Relaxed structures from a DFT study of Ag on Sb's site in Sb2S3 (Pnma)

They can include metastable forms and reference structures, such as a clean host or a free molecule. Learned potentials proposed many of the starting structures, and made any amorphous part.

A periodic cell (AgS36Sb23), relaxed in r2SCAN+rVV10 with forces of up to 0.11 eV/Å left:
60
Lattice="0 0 -11.2231 0 -11.4668 0 -11.522 0 0" pbc="T T T"
Sb -3.807 -10.313 -11.165
Sb -1.723 -7.123 -10.66
Sb -9.201 -6.703 -10.657
Sb -5.492 -6.912 -10.444
S -5.845 -1.447 -10.151
S -1.973 -1.449 -10.169
S -9.68 -1.429 -10.145
S -1.912 -9.375 -9.658
S -5.68 -9.217 -9.575
S -10.044 -8.68 -9.259
Sb -7.738 -2.549 -8.855
Sb -3.929 -2.549 -8.889
Sb -0.054 -2.542 -8.915
S -11.266 -7.06 -8.776
S -7.542 -6.247 -8.763
S -3.679 -6.316 -8.733
S -7.748 -0.533 -7.361
S -3.869 -0.544 -7.373
S -0.054 -0.546 -7.363
Sb -7.706 -8.306 -7.18
Sb -3.782 -8.291 -7.154
S -5.8 -3.436 -6.666
S -9.639 -3.457 -6.57
S -1.974 -3.463 -6.557
Ag -0.062 -7.423 -6.264
S -5.739 -7.254 -5.987
S -9.206 -7.078 -5.707
S -2.355 -7.08 -5.59
Sb -9.641 -1.177 -5.598
Sb -5.817 -1.216 -5.601
Sb -1.964 -1.175 -5.637
Sb -7.738 -4.553 -4.851
S -0.001 -9.865 -4.783
Sb -3.849 -4.576 -4.819
Sb -0.041 -4.529 -4.809
S -7.677 -10.052 -4.687
S -3.884 -10.154 -4.505
S -7.702 -2.26 -3.84
S -3.926 -2.278 -3.791
S -0.039 -2.258 -3.825
Sb -9.591 -8.86 -3.491
Sb -5.773 -8.921 -3.455
Sb -1.926 -8.933 -3.355
S -5.797 -5.287 -3.067
S -9.625 -5.172 -3.085
S -1.949 -5.178 -3.075
S -9.57 -10.975 -1.97
S -1.844 -11.045 -1.868
S -5.905 -10.946 -1.831
Sb -5.74 -3.254 -1.645
Sb -9.627 -3.162 -1.538
Sb -1.938 -3.15 -1.548
S -11.473 -8.074 -1.136
S -3.781 -8.074 -1.061
S -7.64 -7.943 -1.078
Sb -7.705 -10.288 -0.275
S -7.728 -4.303 -0.28
S -3.831 -4.298 -0.304
S -0.023 -4.292 -0.307
Sb -0.023 -10.389 -0.235

A periodic cell (AgS36Sb23, charge -1, atomic moments summing to 0.7 μB), relaxed in r2SCAN+rVV10:
60
Lattice="0 0 -11.2231 0 -11.4668 0 -11.522 0 0" pbc="T T T"
Sb -5.776 -6.972 -10.523
Sb -9.687 -6.97 -10.356
Sb -1.886 -6.974 -10.362
S -9.622 -1.453 -10.185
S -1.932 -1.451 -10.181
S -5.774 -1.445 -10.164
S -5.787 -9.263 -9.604
S -9.624 -9.278 -9.547
S -1.934 -9.279 -9.537
Sb -7.69 -2.56 -8.912
Sb -3.855 -2.559 -8.913
Sb -0.011 -2.548 -8.913
S -3.877 -6.296 -8.76
S -7.694 -6.306 -8.743
S -0.026 -6.423 -8.627
S -11.521 -0.521 -7.413
S -7.698 -0.536 -7.401
S -3.828 -0.539 -7.395
Sb -7.682 -8.287 -7.12
Sb -3.86 -8.267 -7.104
S -5.757 -3.43 -6.653
Ag -0.018 -7.936 -6.632
S -9.596 -3.432 -6.605
S -1.91 -3.431 -6.604
S -5.779 -7.161 -5.943
S -9.331 -7.105 -5.783
S -2.232 -7.049 -5.777
Sb -9.588 -1.143 -5.656
Sb -1.931 -1.144 -5.655
Sb -5.761 -1.19 -5.616
Sb -7.68 -4.553 -4.862
Sb -3.795 -4.559 -4.865
Sb -11.502 -4.532 -4.856
S -0.03 -9.739 -4.809
S -7.703 -10.04 -4.595
S -3.866 -10.031 -4.614
S -11.516 -2.278 -3.868
S -7.671 -2.257 -3.888
S -3.844 -2.249 -3.886
Sb -5.788 -8.977 -3.267
Sb -9.578 -8.857 -3.334
Sb -1.994 -8.865 -3.332
S -9.579 -5.167 -3.108
S -5.746 -5.216 -3.104
S -1.913 -5.166 -3.111
S -9.675 -10.96 -1.911
S -1.908 -10.96 -1.902
S -5.782 -10.998 -1.827
Sb -9.573 -3.152 -1.567
Sb -5.738 -3.205 -1.592
Sb -1.894 -3.152 -1.57
S -7.717 -8.06 -1.089
S -3.856 -8.052 -1.059
S -0.026 -8.038 -1.065
S -11.491 -4.28 -0.342
S -7.657 -4.291 -0.32
S -3.804 -4.29 -0.327
Sb -7.775 -10.304 -0.065
Sb -0.039 -10.311 -0.12
Sb -3.833 -10.31 -0.049

A periodic cell (AgS36Sb23, charge -2), relaxed in r2SCAN+rVV10 with forces of up to 0.10 eV/Å left:
60
Lattice="0 0 -11.2231 0 -11.4668 0 -11.522 0 0" pbc="T T T"
Sb -5.756 -6.996 -10.512
Sb -9.664 -6.935 -10.427
Sb -1.848 -6.937 -10.433
S -9.63 -1.457 -10.173
S -1.94 -1.458 -10.166
S -5.781 -1.459 -10.141
S -5.766 -9.252 -9.556
S -9.605 -9.241 -9.57
S -1.924 -9.241 -9.561
Sb -7.693 -2.577 -8.895
Sb -3.869 -2.581 -8.896
Sb -0.017 -2.568 -8.92
S -3.828 -6.284 -8.751
S -0.003 -6.346 -8.786
S -7.704 -6.289 -8.738
S -3.829 -0.553 -7.392
S -7.715 -0.549 -7.396
S -0.008 -0.544 -7.403
Sb -7.696 -8.256 -7.104
Sb -3.818 -8.248 -7.108
S -5.77 -3.429 -6.677
Ag -0.015 -7.645 -6.598
S -9.609 -3.454 -6.592
S -1.912 -3.455 -6.592
S -5.754 -7.186 -5.94
S -9.275 -7.088 -5.678
S -2.254 -7.065 -5.676
Sb -9.606 -1.151 -5.646
Sb -5.771 -1.208 -5.607
Sb -1.946 -1.155 -5.644
Sb -7.702 -4.589 -4.854
Sb -3.806 -4.586 -4.855
S -0.009 -9.881 -4.771
Sb -11.516 -4.533 -4.847
S -7.712 -10.085 -4.599
S -3.839 -10.095 -4.609
S -7.665 -2.267 -3.877
S -3.863 -2.258 -3.881
S -0.003 -2.272 -3.855
Sb -9.599 -8.915 -3.383
Sb -1.949 -8.938 -3.379
Sb -5.773 -9.024 -3.235
S -9.583 -5.153 -3.093
S -5.751 -5.245 -3.077
S -1.93 -5.152 -3.095
S -9.639 -10.986 -1.853
S -5.765 -11.049 -1.817
S -1.897 -10.995 -1.847
Sb -5.745 -3.208 -1.614
Sb -9.563 -3.118 -1.574
Sb -1.92 -3.117 -1.575
S -7.645 -8.094 -1.11
S -3.884 -8.092 -1.101
S -0.008 -8.039 -1.065
S -11.501 -4.238 -0.368
S -7.664 -4.276 -0.323
S -3.812 -4.272 -0.321
Sb -7.753 -10.318 -0.05
Sb -0.007 -10.303 -0.084
Sb -3.79 -10.315 -0.032

A periodic cell (AgS36Sb23, charge -2), relaxed in r2SCAN+rVV10:
60
Lattice="0 0 -11.2231 0 -11.4668 0 -11.522 0 0" pbc="T T T"
Sb -5.789 -6.995 -10.507
Sb -9.701 -6.954 -10.412
Sb -1.877 -6.95 -10.416
S -9.66 -1.456 -10.162
S -1.964 -1.455 -10.153
S -5.811 -1.457 -10.123
S -9.625 -9.265 -9.587
S -5.794 -9.268 -9.586
S -1.97 -9.263 -9.577
Sb -7.721 -2.57 -8.87
Sb -3.897 -2.571 -8.872
Sb -0.045 -2.565 -8.905
S -3.873 -6.282 -8.758
S -0.036 -6.414 -8.741
S -7.725 -6.294 -8.746
S -7.747 -0.542 -7.376
S -3.857 -0.547 -7.37
S -0.037 -0.549 -7.384
Sb -7.724 -8.25 -7.079
Sb -3.848 -8.23 -7.081
Ag -0.047 -7.9 -6.667
S -5.799 -3.422 -6.662
S -9.633 -3.459 -6.574
S -1.944 -3.456 -6.571
S -5.787 -7.157 -5.931
S -9.327 -7.059 -5.708
S -2.262 -7.03 -5.703
Sb -9.636 -1.155 -5.634
Sb -5.801 -1.206 -5.581
Sb -1.979 -1.159 -5.62
S -0.043 -9.86 -4.813
Sb -7.733 -4.591 -4.833
Sb -3.828 -4.592 -4.833
Sb -0.018 -4.541 -4.838
S -7.745 -10.058 -4.608
S -3.867 -10.064 -4.62
S -7.693 -2.266 -3.857
S -3.888 -2.253 -3.865
S -0.03 -2.284 -3.844
Sb -9.629 -8.896 -3.397
Sb -1.982 -8.919 -3.388
Sb -5.803 -9.001 -3.219
S -9.61 -5.156 -3.074
S -5.778 -5.246 -3.058
S -1.956 -5.151 -3.078
S -9.679 -10.982 -1.888
S -1.92 -10.991 -1.882
S -5.8 -11.05 -1.844
Sb -5.771 -3.208 -1.596
Sb -9.594 -3.122 -1.549
Sb -1.946 -3.118 -1.549
S -7.688 -8.097 -1.131
S -3.912 -8.093 -1.123
S -0.041 -8.04 -1.068
S -7.689 -4.275 -0.306
S -3.838 -4.27 -0.302
S -0.008 -4.252 -0.34
Sb -7.783 -10.323 -0.074
Sb -3.834 -10.314 -0.05
Sb -0.041 -10.314 -0.116

A periodic cell (AgS36Sb23, charge -4), relaxed in r2SCAN+rVV10 with forces of up to 0.12 eV/Å left:
60
Lattice="0 0 -11.2231 0 -11.4668 0 -11.522 0 0" pbc="T T T"
Sb -3.703 -10.304 -11.18
Sb -5.75 -7.055 -10.495
Sb -1.845 -6.822 -10.454
Sb -9.651 -6.983 -10.402
S -5.861 -1.579 -10.176
S -9.615 -1.545 -10.197
S -1.954 -1.479 -10.238
S -1.891 -9.241 -9.557
S -9.621 -9.282 -9.53
S -5.75 -9.286 -9.49
Sb -3.815 -2.742 -8.978
Sb -0.07 -2.699 -8.997
S -11.513 -6.315 -8.774
Sb -7.731 -2.691 -8.76
S -7.719 -6.371 -8.68
S -3.791 -6.354 -8.704
S -3.822 -0.596 -7.534
S -0.065 -0.591 -7.541
S -7.744 -0.549 -7.506
Sb -7.695 -8.361 -7.091
Sb -3.782 -8.343 -7.116
S -5.759 -3.435 -6.806
S -9.694 -3.463 -6.725
Ag -0.049 -7.554 -6.603
S -1.931 -3.516 -6.614
S -5.738 -7.295 -5.948
Sb -1.971 -1.2 -5.754
S -9.281 -7.203 -5.654
Sb -9.655 -1.181 -5.742
Sb -5.756 -1.206 -5.726
S -2.266 -7.158 -5.625
Sb -7.691 -4.628 -4.808
S -0.011 -9.946 -4.701
Sb -3.9 -4.558 -4.746
Sb -11.513 -4.495 -4.728
S -3.846 -10.161 -4.561
S -7.702 -10.142 -4.576
S -7.696 -2.205 -4.159
S -3.924 -2.198 -3.991
S -0.006 -2.196 -3.914
Sb -1.954 -8.954 -3.358
Sb -9.598 -8.931 -3.389
Sb -5.773 -9.058 -3.244
S -1.983 -5.152 -3.074
S -9.51 -5.056 -3.072
S -5.87 -5.128 -3.075
S -5.766 -11.069 -1.785
S -9.597 -11.015 -1.816
S -1.904 -11.004 -1.792
Sb -9.223 -2.888 -1.363
Sb -1.972 -3.183 -1.345
Sb -6.208 -2.902 -1.275
S -11.503 -8.065 -1.063
S -7.625 -8.129 -1.054
S -3.88 -8.094 -1.065
S -0.074 -4.317 -0.307
Sb -7.721 -10.404 -0.078
S -7.741 -4.505 -0.117
S -3.683 -4.404 -0.089
Sb -0.004 -10.299 -0.012

A periodic cell (AgS36Sb23, charge -2), relaxed in r2SCAN+rVV10 with forces of up to 0.12 eV/Å left:
60
Lattice="0 0 -11.2231 0 -11.4668 0 -11.522 0 0" pbc="T T T"
Sb -5.764 -7.002 -10.532
Sb -9.651 -6.919 -10.475
Sb -1.878 -6.919 -10.481
S -9.634 -1.464 -10.181
S -5.796 -1.479 -10.154
S -1.961 -1.468 -10.168
S -9.636 -9.206 -9.556
S -1.909 -9.207 -9.551
S -5.773 -9.224 -9.515
S -0.014 -6.217 -8.9
Sb -7.706 -2.586 -8.901
Sb -3.886 -2.601 -8.904
Sb -0.033 -2.58 -8.936
S -7.736 -6.285 -8.738
S -3.811 -6.279 -8.75
S -7.72 -0.558 -7.408
S -3.849 -0.568 -7.408
S -0.018 -0.554 -7.412
Sb -3.814 -8.264 -7.15
Sb -7.707 -8.272 -7.142
S -5.779 -3.454 -6.688
Ag -0.005 -7.169 -6.615
S -9.622 -3.468 -6.6
S -1.92 -3.472 -6.606
S -5.76 -7.215 -5.961
S -2.252 -7.136 -5.65
Sb -9.615 -1.162 -5.66
Sb -1.951 -1.169 -5.661
S -9.281 -7.155 -5.646
Sb -5.774 -1.225 -5.631
Sb -7.708 -4.608 -4.867
Sb -3.82 -4.611 -4.871
Sb -0.001 -4.533 -4.839
S -0.021 -9.995 -4.682
S -7.716 -10.126 -4.594
S -3.86 -10.142 -4.602
S -7.674 -2.289 -3.892
S -3.874 -2.284 -3.906
S -0.017 -2.257 -3.861
Sb -9.626 -8.961 -3.379
Sb -1.952 -8.991 -3.375
Sb -5.785 -9.061 -3.253
S -5.761 -5.266 -3.089
S -9.593 -5.16 -3.102
S -1.939 -5.159 -3.105
S -5.776 -11.057 -1.783
S -9.613 -10.999 -1.801
S -1.935 -11.009 -1.791
Sb -5.752 -3.224 -1.628
Sb -9.563 -3.109 -1.598
Sb -1.938 -3.112 -1.597
S -7.64 -8.093 -1.09
S -3.904 -8.094 -1.081
S -0.016 -8.053 -1.08
S -11.511 -4.216 -0.399
S -7.677 -4.285 -0.34
S -3.821 -4.284 -0.333
Sb -7.749 -10.32 -0.031
Sb -3.791 -10.315 -0.005
Sb -0.003 -10.291 -0.035

A periodic cell (AgS36Sb23, charge -2), relaxed in r2SCAN+rVV10 with forces of up to 0.13 eV/Å left:
60
Lattice="0 0 -11.2231 0 -11.4668 0 -11.522 0 0" pbc="T T T"
Sb -5.749 -6.996 -10.518
Sb -9.66 -6.952 -10.416
Sb -1.839 -6.956 -10.426
S -9.622 -1.457 -10.16
S -1.93 -1.461 -10.154
S -5.774 -1.454 -10.132
S -9.599 -9.27 -9.596
S -5.767 -9.265 -9.588
S -1.932 -9.266 -9.576
Sb -7.684 -2.572 -8.882
Sb -3.863 -2.577 -8.882
Sb -0.01 -2.57 -8.903
S -11.516 -6.406 -8.761
S -3.847 -6.298 -8.772
S -7.701 -6.294 -8.75
S -3.823 -0.551 -7.381
S -7.706 -0.546 -7.38
S 0.001 -0.547 -7.391
Sb -7.702 -8.25 -7.085
Sb -3.817 -8.244 -7.087
S -5.762 -3.425 -6.658
Ag -0.015 -7.786 -6.594
S -9.598 -3.453 -6.579
S -1.908 -3.452 -6.58
S -5.758 -7.165 -5.945
S -9.283 -7.055 -5.694
S -2.249 -7.031 -5.704
Sb -9.598 -1.153 -5.632
Sb -5.763 -1.204 -5.589
Sb -1.938 -1.151 -5.633
S -0.014 -9.873 -4.798
Sb -7.698 -4.583 -4.836
Sb -3.801 -4.58 -4.841
Sb -11.508 -4.533 -4.837
S -7.711 -10.061 -4.611
S -3.837 -10.074 -4.634
S -7.66 -2.258 -3.86
S -3.851 -2.248 -3.862
S -11.519 -2.274 -3.845
Sb -9.6 -8.91 -3.378
Sb -1.951 -8.94 -3.379
Sb -5.773 -9.005 -3.234
S -9.577 -5.155 -3.078
S -5.745 -5.245 -3.062
S -1.92 -5.153 -3.085
S -9.648 -10.993 -1.886
S -1.898 -11.002 -1.88
S -5.762 -11.049 -1.848
Sb -5.735 -3.207 -1.598
Sb -9.559 -3.123 -1.555
Sb -1.908 -3.124 -1.561
S -7.655 -8.106 -1.153
S -3.88 -8.093 -1.115
S -0.016 -8.054 -1.076
S -11.492 -4.252 -0.344
S -7.655 -4.276 -0.309
S -3.804 -4.275 -0.309
Sb -7.749 -10.323 -0.08
Sb -0.01 -10.319 -0.099
Sb -3.804 -10.318 -0.049

A periodic cell (AgS36Sb23, charge +2), relaxed in r2SCAN+rVV10 with forces of up to 0.13 eV/Å left:
60
Lattice="0 0 -11.2231 0 -11.4668 0 -11.522 0 0" pbc="T T T"
Sb -9.45 -7.055 -10.614
Sb -1.97 -7.052 -10.524
Sb -5.762 -6.854 -10.48
S -9.629 -1.446 -10.187
S -5.793 -1.443 -10.208
S -1.958 -1.444 -10.195
S -5.735 -9.191 -9.581
S -1.835 -9.265 -9.487
S -9.674 -9.235 -9.533
Sb -7.697 -2.543 -8.922
Sb -3.869 -2.524 -8.912
Sb -0.038 -2.491 -8.885
S -7.663 -6.333 -8.8
S -3.88 -6.338 -8.827
S -0.819 -6.32 -7.595
Sb -3.933 -8.501 -7.455
S -7.697 -0.537 -7.399
S -3.867 -0.515 -7.398
S -0.013 -0.474 -7.394
Sb -7.689 -8.366 -7.198
S -5.774 -3.463 -6.622
S -9.615 -3.424 -6.605
S -1.927 -3.359 -6.612
Ag -11.409 -8.162 -6.336
S -2.095 -7.056 -6.19
S -5.715 -7.278 -6.092
S -9.276 -7.087 -5.86
Sb -9.612 -1.14 -5.651
Sb -5.809 -1.188 -5.618
Sb -1.965 -1.102 -5.637
Sb -7.737 -4.547 -4.865
Sb -3.848 -4.515 -4.856
Sb -0.006 -4.477 -4.819
S -3.769 -9.906 -4.672
S -7.612 -10.057 -4.623
S -11.421 -9.892 -4.643
S -7.7 -2.272 -3.893
S -3.861 -2.26 -3.881
S -0.019 -2.23 -3.835
Sb -5.7 -8.857 -3.552
Sb -9.479 -8.892 -3.3
S -5.771 -5.22 -3.159
Sb -1.852 -8.901 -3.121
S -9.606 -5.183 -3.1
S -1.939 -5.221 -3.109
S -9.532 -10.974 -1.857
S -1.913 -10.994 -1.859
S -5.708 -10.797 -1.812
Sb -5.755 -3.224 -1.577
Sb -1.916 -3.225 -1.551
Sb -9.611 -3.185 -1.538
S -11.497 -8.127 -1.148
S -7.744 -8.004 -0.998
S -3.67 -8 -0.987
S -11.513 -4.318 -0.307
S -7.67 -4.32 -0.309
S -3.843 -4.337 -0.307
Sb -7.64 -10.387 -0.097
Sb -11.418 -10.352 -0.022
Sb -3.76 -10.355 -0.027

A periodic cell (AgS72Sb47, charge -2), relaxed in r2SCAN+rVV10:
120
Lattice="0 11.4668 -11.2231 0 -11.4668 -11.2231 -11.522 0 -11.2231" pbc="T T T"
Sb -9.597 -1.136 -28.128
S -7.665 1.424 -27.04
S -7.68 -2.28 -26.343
Sb -9.574 2.621 -25.901
S -9.609 -5.198 -25.576
S -9.59 6.288 -25.536
S -9.634 0.536 -24.331
S -5.783 0.484 -24.248
Sb -9.606 -3.172 -24.057
Sb -5.778 -3.188 -24.057
S -7.684 3.451 -23.517
S -7.701 -4.272 -22.778
S -7.667 7.198 -22.783
Sb -7.693 1.175 -22.554
Sb -3.796 1.189 -22.426
Sb -9.602 4.553 -21.759
Sb -5.723 4.537 -21.728
Sb -9.673 -6.894 -21.589
S -1.931 -1.456 -21.399
S -9.615 -1.431 -21.417
S -5.786 -1.44 -21.395
S -9.595 10.012 -21.4
S -9.611 2.307 -20.766
S -5.787 2.271 -20.769
S -9.599 -9.214 -20.726
S -1.933 2.257 -20.721
Sb -7.691 -2.547 -20.162
Sb -3.857 -2.541 -20.115
Sb -7.666 8.926 -20.115
S -3.852 -6.255 -19.997
S -7.675 5.214 -19.995
S -7.687 -6.264 -19.933
S -3.838 5.199 -19.934
S -7.709 -0.538 -18.613
S -3.848 -0.501 -18.635
S -0.002 -0.504 -18.648
S -7.675 10.965 -18.635
Sb -7.725 3.212 -18.461
Sb -7.641 -8.238 -18.291
Sb -3.885 3.231 -18.288
Ag -0.003 3.449 -17.982
S -5.758 -3.425 -17.877
S -1.924 -3.412 -17.877
S -5.768 8.042 -17.876
S -9.602 8.055 -17.877
S -9.612 -3.463 -17.816
S -5.655 -7.153 -17.152
S -1.901 -7.161 -17.194
S -9.628 4.308 -17.194
S -5.875 4.313 -17.152
S -9.296 -7.084 -16.949
Sb -5.78 -1.18 -16.853
Sb -1.93 -1.137 -16.902
S -2.229 4.385 -16.948
Sb -5.743 10.286 -16.852
Sb -9.602 -1.176 -16.846
Sb -7.729 -4.586 -16.078
Sb -3.862 -4.55 -16.094
Sb -0.002 -4.542 -16.095
Sb -7.662 6.916 -16.096
Sb -3.797 6.881 -16.078
S -0.004 1.62 -16.029
S -3.822 -10.028 -15.797
S -7.708 1.439 -15.8
S -3.862 1.425 -15.817
S -7.67 -2.266 -15.092
S -3.845 -2.278 -15.12
S -0.001 -2.274 -15.121
S -3.854 9.202 -15.091
Sb -1.956 2.62 -14.67
Sb -5.725 -8.952 -14.482
Sb -1.913 -8.958 -14.492
Sb -9.619 2.509 -14.496
Sb -5.807 2.513 -14.482
S -1.919 -5.199 -14.352
S -5.732 -5.221 -14.323
S -5.794 6.244 -14.323
S -1.936 6.289 -14.312
S -1.896 0.531 -13.111
S -1.916 -10.964 -12.992
S -9.616 0.508 -12.989
S -5.747 0.481 -13.028
Sb -5.75 -3.186 -12.834
Sb -1.924 -3.171 -12.834
Sb -9.588 -3.141 -12.8
Sb -1.942 8.327 -12.799
S -3.864 -8.066 -12.289
S -7.667 3.401 -12.291
S -3.846 3.451 -12.296
S -0.001 3.481 -12.29
S -0.002 -8.041 -12.232
S -3.826 -4.272 -11.555
S -0.004 -4.266 -11.575
S -3.859 7.198 -11.558
S -0.003 7.21 -11.574
Sb -0.006 1.171 -11.411
Sb -3.841 1.176 -11.332
Sb -0.01 -10.27 -11.181
Sb -7.734 1.19 -11.204
Sb -5.803 4.533 -10.505
Sb -1.919 4.552 -10.536
Sb -1.848 -6.894 -10.367
S -5.738 -1.439 -10.172
S -1.912 -1.431 -10.195
S -5.738 2.268 -9.546
S -1.92 2.307 -9.543
Sb -0.002 -2.548 -8.952
Sb -3.833 -2.547 -8.939
Sb -0.001 8.92 -8.908
S -0.003 5.225 -8.776
S -0.002 -6.353 -8.69
S -3.816 -0.537 -7.39
S -0.001 -0.548 -7.389
Sb -0.002 3.21 -7.26
Sb -3.803 3.211 -7.237
S -1.914 -3.464 -6.592
Sb -1.922 -1.176 -5.624
Sb -0.002 -4.56 -4.869
S -0.004 1.43 -4.58
S -0.002 -2.304 -3.866

A periodic cell (AgS72Sb47), relaxed in r2SCAN+rVV10:
120
Lattice="0 11.4668 -11.2231 0 -11.4668 -11.2231 -11.522 0 -11.2231" pbc="T T T"
S -11.504 -0.506 -29.82
Ag -11.105 2.341 -29.48
Sb -9.566 -1.182 -28.045
Sb -11.516 -4.549 -27.289
S -7.644 1.386 -27.021
S -11.488 1.47 -27.033
S -11.498 -2.277 -26.311
S -7.673 -2.313 -26.309
Sb -9.546 2.654 -25.958
S -9.603 -5.229 -25.548
S -9.577 6.246 -25.547
S -9.578 0.51 -24.267
S -5.766 0.446 -24.245
Sb -9.586 -3.237 -23.983
Sb -5.746 -3.238 -24.01
S -7.651 3.389 -23.459
S -11.472 -8.012 -23.355
S -11.49 7.159 -22.763
S -7.656 7.19 -22.767
S -11.518 -4.325 -22.713
S -7.664 -4.344 -22.742
Sb -7.728 1.065 -22.593
Sb -11.461 1.133 -22.498
Sb -11.444 -10.296 -22.437
Sb -3.79 1.16 -22.438
Sb -5.837 4.528 -21.784
Sb -9.614 4.532 -21.692
Sb -9.537 -7.014 -21.475
S -9.579 -1.477 -21.376
S -5.746 -1.474 -21.39
S -1.905 -1.454 -21.406
S -9.584 10.014 -21.385
S -9.618 2.255 -20.751
S -2.003 2.329 -20.752
S -5.696 2.316 -20.664
S -9.707 -9.219 -20.443
Sb -11.516 -2.551 -20.107
Sb -7.654 -2.565 -20.111
Sb -3.821 -2.531 -20.098
Sb -11.515 8.928 -20.127
Sb -7.665 8.92 -20.128
S -11.5 5.191 -19.955
S -7.694 5.191 -19.985
S -3.923 5.287 -20.037
S -3.772 -6.268 -19.885
S -7.581 -6.309 -19.812
Sb -3.732 3.207 -18.75
S -11.5 -0.527 -18.586
S -7.665 -0.539 -18.597
S -3.82 -0.494 -18.602
S -7.643 10.927 -18.593
Sb -11.484 3.186 -18.413
Sb -7.661 3.179 -18.427
Sb -7.549 -8.358 -18.173
S -1.312 4.301 -18.041
S -9.575 -3.469 -17.839
S -5.717 -3.432 -17.842
S -1.9 -3.401 -17.832
S -9.589 8.029 -17.844
S -5.743 8.002 -17.828
S -5.779 4.238 -17.204
S -9.594 4.286 -17.153
S -1.841 -7.164 -17.115
S -9.347 -7.234 -17.006
S -5.596 -7.175 -17.047
Sb -9.574 -1.204 -16.839
Sb -5.749 -1.178 -16.843
Sb -1.892 -1.146 -16.839
Sb -5.74 10.271 -16.844
Sb -11.519 -4.587 -16.102
Sb -7.698 -4.609 -16.071
Sb -3.836 -4.544 -16.062
Sb -7.687 6.889 -16.094
Sb -3.858 6.87 -16.102
S -11.464 1.422 -15.76
S -7.701 1.428 -15.814
S -3.86 1.539 -15.773
S -3.761 -10.037 -15.726
S -11.507 -2.33 -15.092
S -7.659 -2.307 -15.086
S -3.816 -2.278 -15.068
S -3.823 9.118 -15.089
Sb -5.783 2.64 -14.662
Sb -1.87 -8.937 -14.453
Sb -9.594 2.548 -14.538
Sb -5.695 -8.957 -14.441
Sb -1.912 2.533 -14.378
S -1.899 6.194 -14.354
S -5.726 -5.213 -14.304
S -1.895 -5.209 -14.307
S -5.751 6.229 -14.348
S -1.843 -10.958 -12.954
S -1.906 0.495 -13.028
S -5.855 0.648 -12.969
S -9.564 0.548 -12.945
Sb -9.58 -3.193 -12.811
Sb -5.75 -3.17 -12.826
Sb -1.888 -3.199 -12.781
Sb -1.903 8.217 -12.809
S -3.869 -8.09 -12.326
S -3.798 3.433 -12.273
S -0.016 3.407 -12.265
S -7.813 3.545 -11.972
S -3.826 -4.254 -11.534
S -3.821 7.135 -11.541
Sb -7.62 1.174 -11.192
Sb -3.851 1.211 -11.19
Sb -1.936 -6.829 -10.475
Sb -1.904 4.527 -10.51
Sb -5.729 4.598 -10.312
S -5.75 -1.425 -10.171
S -1.896 -1.432 -10.16
S -5.667 2.264 -9.484
S -1.907 2.264 -9.522
Sb -3.82 -2.524 -8.924
S -0.512 -6.115 -8.419
S -3.818 -0.526 -7.366
Sb -3.745 3.185 -7.11
S -1.901 -3.437 -6.616
Sb -1.895 -1.181 -5.618
